DFT results

- SiGe (space group #156), at 4 GPa: Tersoff (force field) (remark: without LO-TO splitting) highest Γ-point phonon frequency 543 cm^-1 [experiment: Si0.5Ge0.5 (diamond-type random alloy, Fd-3m): highest zone-centre phonon = 490 cm⁻¹ (film, 300 K, Raman scattering)]